First-principles data

crystal & symmetry & functional & result & experiment \\
\hline
Bi5Al3Br12 & R32 & r²SCAN+D4 & density 4.60 g/cm³; energy above competing phases 52 meV/atom & - \\
CsCuCrF6 & Imma & r²SCAN+U & spin polarisation of a current along its best direction 0.0 %; largest altermagnetic splitting 0.00 eV; mean altermagnetic splitting 0.000 eV & - \\
EuSiN2 & P21/c, No. 14 & GGA-PBE & shear modulus 32.6 GPa; Young's modulus 88 GPa & - \\
Rb$_{3}$KNa$_{2}$P$_{2}$ (rubidium potassium sodium phosphide) & P3m1, #156 & HSE & calculated least direct gap 0.93 eV & - \\
LiSc2SbO6 & Pmn21 & GGA-PBEsol & density 4.50 g/cm³ & - \\
intermetallic TiMn$_{4}$Ga$_{2}$Sn & I4/mmm, #139 & r²SCAN+rVV10 & volume 15.3 Å³/atom & - \\
Co$_{2}$Ga$_{2}$Ge (cobalt gallium germanide) & P$\bar{4}$c2, #116 & GGA-PBE & density 7.91 g/cm³; energy above competing phases 60 meV/atom; cohesive energy 3.98 eV/atom; states at Fermi level 0.26 per eV per atom & - \\
NiMnCl$_{4}$ (nickel manganese chloride) & P2$_{1}$2$_{1}$2, #18 & r²SCAN+U+rVV10 & largest altermagnetic splitting 0.39 eV; mean altermagnetic splitting 0.055 eV; lead of the best altermagnetic order over the best other 6.1 meV per magnetic atom & - \\
CsRbO & P-62m & r²SCAN+rVV10 & magnetic moment 0.00 μB/atom & - \\
rutile-type SiO$_{2}$ & - & HSE & calculated band gap 7.66 eV & optical gap = 8.75 eV (single crystal, 290 K, optical absorption threshold) \\
Ba$_{2}$GaSi$_{3}$ (barium gallium silicide) & R32, #155 & r²SCAN & magnetic moment 0.00 μB/atom & - \\
Tl$_{4}$PbTe$_{3}$ (thallium lead telluride) & R$\bar{3}$m, #166 & HSE & bulk modulus in HSE06 15 GPa; shear modulus in HSE06 10 GPa; Young's modulus in HSE06 25 GPa & - \\
SnGeSe$_{2}$ & P2$_{1}$/m, #11 & r²SCAN & density 5.44 g/cm³; energy above competing phases 33 meV/atom; cohesive energy 3.35 eV/atom & - \\
B2 ScAg & Pm$\bar{3}$m, #221 & GGA-PBE & volume 20.3 Å³/atom & volume = 19.86 Å³/atom (diffraction) \\
Tl$_{5}$OsO$_{6}$ (thallium osmium oxide) & C2/m, #12 & r²SCAN & magnetic moment 0.08 μB/atom & - \\
Mn$_{2}$O$_{3}$Br & R$\bar{3}$m, #166 & GGA-PBE & density 4.85 g/cm³; energy above competing phases 104 meV/atom; cohesive energy 4.44 eV/atom; states at Fermi level 0.27 per eV per atom & - \\